Within GGA-PBEsol, MoIr2Al in P4/mmm is found to have an elastic Debye temperature of 459.8 K.

Experiment gives NbLaO4 (C2/c) a volume of 13.95 Å³/atom (diffraction). NbLaO₄ in P2/c was studied in GGA-PBEsol, where its volume equals 13.5 Å³ per atom.